Computed values

[r²SCAN] Au₂MnSn in Fm3̄m, #225: largest spin moment on one atom = 4.221 μB
[HSE] Mg₂Mn₂S₃Te in R3m, #160: largest spin moment on one atom = 4.516 μB
[mTASK] B₂GeMnO₆ in R3̄, #148, spins ferromagnetic: largest spin moment on one atom = 4.720 μB
[M08-SO] HgMg₂MnTe₄ in P3m1, #156 (remark: not the ground state): largest spin moment on one atom = 4.651 μB, median energy of the optical transitions = 7.117 eV
[HSE] Cd₂O₈V₃ in C2/m, #12: largest spin moment on one atom = 1.004 μB
[HSE12s] BaCrF₆ in Fm3̄m, #225, on the lattice of SrCrF6: largest spin moment on one atom = 2.042 μB
[GGA-PBEsol] AsMnNaO₄ in I4̄, #82, spins parallel: largest spin moment on one atom = 4.326 μB
[PBE+U] EuGe₄Hf₃Mn₄ in Pm, #6: largest spin moment on one atom = 6.670 μB
[TASK] CdMnSe₂ in Cm, #8: largest spin moment on one atom = 4.458 μB
[HSE] Br₆Cs₂KMo in Fm3̄m, #225 (remark: doubtful: two programs disagree under PBEsol): largest spin moment on one atom = 2.556 μB
[GGA-PBEsol] BaF₆Ru in R3̄m, #166: largest spin moment on one atom = 1.512 μB
[r²SCAN] C₁₆H₂₄F₄CuN₂ in C2, #5: largest spin moment on one atom = 0.747 μB
[rSCAN] F₆FeGaRb in P312, #149, +1.2% shear strain between [0001] and [1-100]: largest spin moment on one atom = 3.617 μB
[HSE] BrCl₅Cs₂Ru in I4mm, #107, -0.75% uniaxial strain along [100]: largest spin moment on one atom = 1.655 μB
[r²SCAN] RuNi2Ga in P4/mmm, on the lattice of FeNi2Ga (remark: doubtful): largest spin moment on one atom = 0.915 μB
[HSE] Cl₆NiSn in R3̄, #148: largest spin moment on one atom = 1.667 μB
[PBE+U] CrO₁₃Rb₂V₄ in C2, #5: largest spin moment on one atom = 2.030 μB
[PBEsol+SOC] CsF₆Ir in R3̄m, #166, +0.75% uniaxial strain along [0001]: largest spin moment on one atom = 0.691 μB, largest orbital moment on one atom, in size = 0.267 μB
[LAK] F₆MoPb in P312, #149, -1.5% uniaxial strain along [0001]: largest spin moment on one atom = 1.702 μB
[PBEsol+SOC] Cu₂GeMnS₄ in I4̄2m, #121: largest spin moment on one atom = 4.188 μB, largest orbital moment on one atom, in size = 0.004 μB [experimental value: Cu2GeMnS4 (Pmn21): ordered moment = 4.3 μB (for Mn, neutron diffraction)]
[HSE] Cl₂F₂KTi in P4/mmm, #123: largest spin moment on one atom = 0.909 μB
[r²SCAN] MgMnO₂ in P2₁/m, #11, +2.25% shear strain between [100] and [010]: largest spin moment on one atom = 4.462 μB, energy relative to the unstrained cell = 1.338 meV/atom, shear stress = 1.889 GPa
[HSE] Mn₃NiS₆ in R3̄, #148 (remark: doubtful): largest spin moment on one atom = 4.234 μB
[GGA-PBEsol] NiO in R3̄m, #166, +1.5% uniaxial strain along [1-100], other dimensions held: largest spin moment on one atom = 1.298 μB, energy relative to the unstrained cell = 1.916 meV/atom, uniaxial stress, positive in tension = 4.651 GPa [experimental value: unstrained NiO (rhombohedral, R-3m): ordered moment = 2 μB (for Ni, neutron diffraction)]
[HSE] CoCuF₄ in Immm, #71: largest spin moment on one atom = 2.780 μB
[revPBE0] F₆Ge₂Ni in C2/m, #12: largest spin moment on one atom = 1.806 μB
[rVV10] C₁₄H₁₀Br₄FeS₉ in P1̄, #2: largest spin moment on one atom = 3.650 μB
[DFT-LDA] F₈Mg₂NiSr in P2/m, #10, spins 120° spiral: largest spin moment on one atom = 1.642 μB, energy relative to the parallel start = -1.189 meV per Ni atom
[DFT-LDA] CrIr5 in Cmmm, spins parallel: largest spin moment on one atom = 1.022 μB
[r²SCAN] Sc4CoCu3 in P4/mmm, -1.2% biaxial strain in the (001) plane (remark: doubtful): largest spin moment on one atom = 1.282 μB, energy relative to the unstrained cell = 2.151 meV/atom
[ωB97X] Co₂O₇P₂ in P2₁/c, #14: largest spin moment on one atom = 2.754 μB
[HISS] Al₃GaMn₃O₁₂Y in R3̄, #148, spins parallel: largest spin moment on one atom = 3.346 μB